DFT results

HSE gives rocksaline MgMoN2 a computed band-gap energy of 1.26 eV. DD-PBE0 gives CdZn2SeTe2 (P2) (+2.4% [010] uniaxial strain, lateral dimensions fixed) a computed band-gap energy of 0.59 eV. M06-SX predicts that ZnLa2VO6 (R-3) has a computed band-gap energy of 3.46 eV. Experimentally, unstrained Ag2CdSiS4 (Pmn21) has a band gap of 2.56 eV (powder, diffuse reflectance). HSE gives wurtz-stannite Ag2CdSiS4 ((010)-plane biaxial strain: +0.8%) a computed band-gap energy of 2.19 eV. MS0 gives Cu2HgZrSe2Te2 (Fmm2) ((100)-plane biaxial strain: +1%) a computed band-gap energy of 0.42 eV. r²SCAN predicts that Sn4SiGe3 (P3m1) has a computed band-gap energy of 0.00 eV. PBEsol+D3 predicts that BSi2Bi (I-42d) has a computed band-gap energy of 0.00 eV. GW (G₀W₀@HSE06) predicts that Ga4SnAs2Se (I-42m) has a computed band-gap energy of 1.11 eV. HSEsol+SOC predicts that Ta2CB (P-3m1) (at the lattice parameters of Ta2CN) has a computed band-gap energy of 0.00 eV. GGA-PBEsol gives In5Ga2P5As2 (R3m) (pressure: 3 GPa) a computed band-gap energy of 0.26 eV. r²SCAN predicts that NbIrCuAl (F-43m) (on the lattice of NbCoCuAl) has a computed band-gap energy of 0.00 eV. RS-DDH+SOC predicts that Ag2InGaS4 (I-4) has a computed band-gap energy of 1.87 eV. PBE0-1/3 gives Mg2CdZnO4 (I-42m) (biaxially strained by +2.4% in the (001) plane, cell otherwise fixed) a computed band-gap energy of 4.31 eV. rev-vdW-DF2 predicts that Hf3TiN4 (Pmm2) has a computed band-gap energy of 0.00 eV. HSE06+D3(BJ) predicts that V2S5 (P2_1/m) ((001)-plane biaxial strain: +1%) has a computed band-gap energy of 0.51 eV. TASK predicts that GdGaO3 (R3c) has a computed band-gap energy of 5.60 eV. MS0 predicts that CdNi (R-3m) has a computed band-gap energy of 0.00 eV. r²SCAN predicts that Ba2AgAu4Bi3 (P-4m2) has a computed band-gap energy of 0.00 eV. HSE gives CdMg3O4 (R-3m) a computed band-gap energy of 3.97 eV. PBE0+SOC gives Ag6N2O6SeS (R3) a computed band-gap energy of 3.08 eV. HSE gives In3Al3NP5 (P3m1) a computed band-gap energy of 0.30 eV. Experimentally, ZnP2 (β) has a band gap of 1.6 eV (single crystal, direct, forbidden transition, E perpendicular to c, optical absorption). revPBE0 predicts that ZnP2 (I4_122) has a computed band-gap energy of 2.36 eV. PBEsol+D3(BJ) gives Al3As2Sb (P31m) (at the lattice parameters of Ga3As2Sb) a computed band-gap energy of 0.86 eV. r2SCAN+rVV10 gives AlSiS (R-3m) (pressure: 4 GPa) a computed band-gap energy of 0.89 eV. AM05 predicts that WCo5 (P-62m) (at the lattice parameters of CuCo5) has a computed band-gap energy of 0.00 eV. HISS gives CaClI (C2/m) (+3% [001] uniaxial strain) a computed band-gap energy of 5.78 eV. When unstrained GaN (hexagonal, P63mc) is measured, the band gap is 3.36 eV (300 K). AM05 predicts that B1 GaN (+2% [001] uniaxial strain) has a computed band-gap energy of 0.40 eV. r²SCAN predicts that V4InGeN2 (P-6m2) has a computed band-gap energy of 0.00 eV. r2SCAN+SOC predicts that V2In (I4/mmm) ((001)-plane biaxial strain: -1%) has a computed band-gap energy of 0.00 eV. GGA-PBEsol predicts that MnCr2SnO6 (R3) has a computed band-gap energy of 0.71 eV. DFT-LDA predicts that Rh4SiP (R-3m) has a computed band-gap energy of 0.00 eV. Experiment gives CuYO2 (phase not stated) an optical gap of 3.5 eV. HSE gives CuYO2 (C2/m) a computed band-gap energy of 3.98 eV.